Ag2S2Sr [No. 141], -1% uniaxial strain parallel to [110] by WC → calculated VBM–CBM gap 2.0 eV
Hg3SeTe3Zn [No. 8] by HSE06 → cell volume per atom 32 Å³/atom
NbRh3 [Pm-3m], +3% biaxial strain in the (110) plane by PET-OMat-S (machine-learned potential) (remark: without LO-TO splitting) → maximum zone-center phonon frequency (no LO-TO splitting) 217 cm^-1
Si7Sn [No. 121], -3% (001) biaxial strain, out-of-plane dimension fixed by PBEsol → energy relative to the unstrained structure 25.49 meV atom⁻¹, mean in-plane stress σ_∥ (positive = tensile) -6.700 GPa
AsC2SbZr4 [No. 187] by PET-OMAD-S (machine-learned potential) → stiffness matrix element C44 118.4 GPa, Poisson's ratio (Hill) 0.261, polycrystalline P-wave velocity 5.959 km/s, transverse acoustic velocity v_T in polycrystalline form 3.388 km/s, elastic Debye temperature θ_D 438.4 K
CsRbH2I4 [I422] by evGW0@r²SCAN → calculated VBM–CBM gap 6.3 eV
LaO3Y [No. 11] by LDA → cell volume per atom 18 Å³/atom
27R-CSi [No. 160], uniaxially strained by +3% along [1-100], zero transverse strain by r²SCAN0 → calculated VBM–CBM gap 3.7 eV [measured: unstrained CSi (phase not stated): band gap 2.86 eV (298 K, one of two polymorphs)]
Pb3S3Se2Sn2 [No. 160] by r2SCAN → lattice parameter a 4.237 angstrom, theoretical density 6.872 g/cc
BiVZr [No. 139] by HSE06 (remark: without LO-TO splitting) → maximum zone-center phonon frequency (no LO-TO splitting) 273 cm^-1
LuSc3N2O3 [Cm] by r2SCAN → theoretical density 5.550 g/cc, average nearest-neighbor distance 2.087 angstrom, lattice parameter a 10.39 angstrom, length of lattice vector b 3.197 angstrom, cell length c 8.222 angstrom, β angle of the conventional unit cell 122.3 deg
Ag2AlEu2 [No. 71] by HISS → cell volume per atom 27 Å³/atom
AlAs2Na3 [No. 72] by r²SCAN+D3(BJ)-ATM → E_f -0.7 eV atom⁻¹
H2IK [No. 11] by rVV10 → wavenumber of the lowest-lying optical phonon at the Brillouin zone centre (negative if imaginary) -219.5 cm^-1
Al3GaInN5 [No. 160] by vdW-DF3-opt2 (remark: doubtful: it includes the strain energy of another functional's geometry) → E_f -1.0 eV atom⁻¹
AsBiCdO6Sr [No. 146] by PBEsol → E_f -1.6 eV atom⁻¹
B3PSb2 [No. 36] by r²SCAN+D3(BJ) → highest zone-center phonon frequency of the computed cell 753.5 cm^-1, ΔH_mix relative to BP (P63mc) and BSb (P63mc) 42.84 meV atom⁻¹
InB4N3P2 [Cm] by LDA → density of electronic states g(E) within roughly 0.2 eV on either side of the Fermi level 0.125 states/eV per atom
HfZrS4 [C2/m], -3% uniaxial strain along [010] by r²SCAN+D3(BJ) → lattice parameter a 12.19 angstrom, length of lattice vector b 3.539 angstrom, cell length c 6.354 angstrom, theoretical density 4.889 g/cc, average nearest-neighbor distance 2.531 angstrom, shortest bond length from S to its first coordination sphere 2.520 angstrom
As3Ba2I3Ra4 [No. 2] by r²SCAN+SOC (remark: doubtful: it includes the strain energy of another functional's geometry) → E_f -1.7 eV atom⁻¹
Ga3InSb5Ti [No. 160] by r2SCAN → magnetization M 0.1 μB/atom
CaC2-type C2Sr, +1% (100) biaxial strain, out-of-plane dimension fixed by PBEsol → calculated direct gap E_g,dir 2.290 eV
Cu3In [No. 187] by mBEEF (remark: doubtful) → density of electronic states g(E) within roughly 0.2 eV on either side of the Fermi level 0.242 states/eV per atom
BeCdS4Zn2 [No. 160] by r2SCAN → static ε_r 9
NPtV3 [No. 221] by PET-OMAD-S (machine-learned potential) → modulus of rigidity (Hill average) 87.96 GPa, E_VRH 236.0 GPa, stiffness matrix element C11 428.1 GPa, stiffness matrix element C12 158.6 GPa, stiffness matrix element C44 65.69 GPa, Poisson's ratio (Hill) 0.342
AgNa2LaI6 [R3], on the lattice of KNa2LaI6 by r2SCAN (remark: without LO-TO splitting) → maximum zone-center phonon frequency (no LO-TO splitting) 140 cm^-1
AlGaIn2Sb4 [No. 82] by r²SCAN+SOC → direction-averaged hole mass m_h (harmonic mean) 0.057 m_e
Mo5Nb2Ta [No. 139], biaxially strained by -0.5% in the (001) plane by r2SCAN → density of electronic states g(E) within roughly 0.2 eV on either side of the Fermi level 0.512 states/eV per atom, energy relative to the unstrained structure 1.135 meV atom⁻¹, mean in-plane stress σ_∥ (positive = tensile) -2.318 GPa
zinc-blende BP, -2% uniaxial strain parallel to [110] by r²SCAN+D3(BJ)-ATM (remark: without LO-TO splitting) → maximum zone-center phonon frequency (no LO-TO splitting) 850 cm^-1 [measured: unstrained BP (zinc blende, F-43m): highest zone-centre phonon 794 cm⁻¹ (300 K, Raman scattering)]
AlNSc2 [No. 194] by HSE12s (remark: without LO-TO splitting) → maximum zone-center phonon frequency (no LO-TO splitting) 479 cm^-1
MgSSeZn [No. 160], P = 1 GPa by r2SCAN → volume strain ε_V -1.561 %
CsMgAgTe2 [I-4m2] by r²SCAN0 → calculated VBM–CBM gap 3.5 eV